First-principles data

Cd1 Cu4 S8 Sn2 Zn1 (No. 111), biaxial ε∥ = +1%, (001) plane; PET-MAD-S 1.6 (machine-learned potential); volume: 20.7 Å³ per atom
Pt1 S1 Se5 Sn2, isolated sheet, in-plane strain: +1.5%, biaxial; PBEsol; energy relative to the unstrained cell: 4.699 meV/atom; mean in-plane stress, positive in tension: 1.242 N/m
Hf1 N4 O2 Si2 Zr1 (No. 1); PBE; density: 4.743 g/cm³; mean distance to the nearest neighbour: 1.782 Å; lattice constant a: 5.383 Å; lattice constant b: 5.531 Å; lattice constant c: 5.651 Å; mean distance from the Zr site to its 4 nearest neighbours: 2.075 Å
Al1 As2 In3 P2 (No. 6); PBEsol; lattice constant a: 5.866 Å; lattice constant b: 4.146 Å; lattice constant c: 8.323 Å; density: 4.784 g/cm³; mean distance to the nearest neighbour: 2.487 Å; β of the conventional cell: 90.10 °
Co1 Fe2 Ni2 (No. 160); EAM (force field); bulk modulus: 152 GPa
Nb1 O6 Sn1 Sr2 (No. 123); r²SCAN; density of states within about 0.2 eV of the Fermi level: 0.357 states/eV per atom
Ga1 In1 P2 (No. 156), biaxial ε∥ = -0.8%, (0001) plane; GW (G0W0 from PBE); calculated band gap: 1.35 eV [expt.: unstrained Ga1 In1 P2 (alloy, F-43m): band gap 1.9 eV (295 K)]
Eu1 Mg2 Sb2 (No. 164), at a pressure of 6 GPa; PBE; volume: 26.3 Å³ per atom [expt.: Eu1 Mg2 Sb2 (P-3m1) at ambient pressure: volume 29.49 Å³/atom (diffraction)]
Nb2 W1 (No. 164); PET-OMat-S (machine-learned potential); formation energy: -0.02 eV per atom
manganese phosphorus trisulfide, isolated sheet; LDA (VWN); largest spin moment on one atom: 1.819 μB
olivine-type CaCoSiO4; r²SCAN; largest spin moment on one atom: 2.700 μB
Ga1 In1 Te2, isolated sheet; LDA (remark: doubtful); ionization potential: 5.48 eV
molybdenum ditelluride, isolated sheet, in-plane uniaxial ε = -1%, ⊥ shortest lattice translation; PBEsol; calculated band gap: 0.00 eV
Y3Ni13B2 (P6/mmm); TPSS; density of states within about 0.4 eV of the Fermi level: 0.760 states/eV per atom; spin polarisation near the Fermi level: -16.46 %; largest spin moment on one atom: 0.269 μB
Co5 Cu3 (No. 42), -1.5% biaxial (010) strain at constant perpendicular cell length; LDA; density of states within about 0.2 eV of the Fermi level: 1.020 states/eV per atom; spin polarisation near the Fermi level: -63.51 %; largest spin moment on one atom: 1.446 μB
Co2 Cs4 O5 Rb2 (No. 12); PBE+U; formation energy: -1.37 eV per atom